Computed values

At the PW91 level, fluorite-type silica (remark: doubtful: it includes the strain energy of another functional's geometry) shows a ΔE_f of -1.51 eV per atom. Experimentally, SiO2 (alpha, P3121) has a formation enthalpy of -910.94 kJ/mol (298 K). According to DFT-r2SCAN, HfZrTi2N4 [Cmmm] has an electronic density of states near the Fermi level (within about 0.2 eV) of 0.414 states/eV per atom. At the DFT-PBE level, YSc3InN5 [Cm] (+3.6% uniaxial strain along [010], other dimensions held) shows a hole effective mass (harmonic mean over directions) of 0.540 m₀. At the PET-OMat-S (machine-learned potential) level, RuNiGeSi [P2_1/m] (remark: without LO-TO splitting) shows a highest phonon wavenumber at q = 0 (without LO–TO splitting) of 404 cm^-1. According to DFT-r2SCAN, MnCo [P-6m2] has a mean atomic volume of 10.1 Å³ per atom. At the DFT-r2SCAN level, SiGe5N8 [Pm] (+1.5% biaxial strain in the (010) plane) shows a mean atomic volume of 12.3 Å³ per atom. According to DFT-PBE, B2 ruthenium aluminide (-2.4% biaxial strain in the (001) plane) has a mean atomic volume of 13.3 Å³ per atom. Measurements on unstrained RuAl (Pm-3m) find a volume of 13.39 Å³/atom (diffraction). At the DFT-PBE level, MoReS4 [P-6m2] (remark: doubtful: it includes the strain energy of another functional's geometry) shows a ΔE_f of -0.61 eV per atom. At the DFT-PBEsol level, MoWO6 [Amm2] (-1.6% biaxial strain in the (001) plane) (remark: doubtful: the result may have an error that comes from the set-up or the analysis) shows an electron band mass of 0.46 m₀. According to DFT-PBEsol, wurtzite aluminum arsenide (-3.6% uniaxial strain along [11-20]) has a min. optical phonon freq. at Γ (imag. as negative) of 63.96 cm^-1 and an average high-frequency dielectric constant of 9.527. In the lab, unstrained AlAs (sphalerite, F-43m) shows an electronic permittivity of 8.16 (extrapolated to high frequency). At the DFT-r2SCAN level, ZrTaTi6Si8 [Pmm2] (at 12 GPa) shows a distance from Ti to its farthest first-shell neighbor of 2.927 Å and a (V − V_0)/V_0 of -7.460 %. At the revTPSS level, TeMoO6 [P4/mmm] (at 5 GPa) (remark: doubtful) shows an electronic density of states near the Fermi level (within about 0.2 eV) of 0.059 states/eV per atom. At the DFT-PBE level, BaCaYBiO6 [F-43m] (on the lattice of BaCaYSbO6) shows a calculated E_g (direct) of 2.839 eV. According to GW (G0W0@PBE), wurtzite zinc sulfide [P6_3mc] has a calculated E_g (direct) of 3.438 eV. Measurements on it find a band gap of 3.91 eV (2H, 2 K, gap at Gamma). At the DFT-PBEsol level, MnCd2S3 [I-4m2] (remark: doubtful) shows a hole effective mass (harmonic mean over directions) of 1.567 m₀. At the DFT-PBE level, HfVN2 [P4/mmm] (-3.6% uniaxial strain along [100]) (remark: not the ground state) shows a mean atomic volume of 10.4 Å³ per atom. At the DFT-r2SCAN level, CuZn5O6 [Cm] shows a calculated bandgap energy of 0.00 eV. At the rVV10 level, WMoS2Se2 [Cm] (+3.6% uniaxial strain along [001], other dimensions held) shows a hole effective mass (harmonic mean over directions) of 0.703 m₀. At the DFT (LDA) level, Pb2HfTiO6 [Fm-3m] (+2% biaxial strain in the (001) plane, other dimensions held) shows a hole effective mass (harmonic mean over directions) of 0.425 m₀, an E_strained − E_unstrained of 13.30 meV per atom and an average of the two in-plane principal stresses (tension taken as positive) of 8.468 GPa. At the DFT (LDA) level, Hg7SeSTe5 [Cm] shows a mean atomic volume of 31.4 Å³ per atom. At the DFT-PBEsol level, In3GaN2As2 [P-4m2] (+2% biaxial strain in the (100) plane) shows an electronic density of states near the Fermi level (within about 0.4 eV) of 0.190 states/eV per atom, an E_strained − E_unstrained of 3.629 meV per atom and an average of the two in-plane principal stresses (tension taken as positive) of 1.872 GPa. According to DFT-PBEsol, Fe3Co2Cu7 [P-4m2] has a unit-cell edge length a of 3.592 Å, a c of 10.52 Å, a D_calc of 8.931 g/cm3, a mean nearest-neighbor separation of 2.480 Å, a smallest first-neighbour distance of cobalt of 2.450 Å and a distance from Co to its farthest first-shell neighbor of 2.540 Å. According to MACE-MPA-0 (machine-learned potential), CoCu [R-3m] has a Voigt–Reuss–Hill shear modulus of 76.98 GPa, an E_Hill of 201.4 GPa, a C11 of 331.1 GPa, a C12 of 149.3 GPa, a C13 of 84.36 GPa and a C33 of 292.1 GPa. According to SevenNet-l3i5 (machine-learned potential), NaLaZr2O6 [Pmm2] has a ΔE_f of -3.10 eV per atom.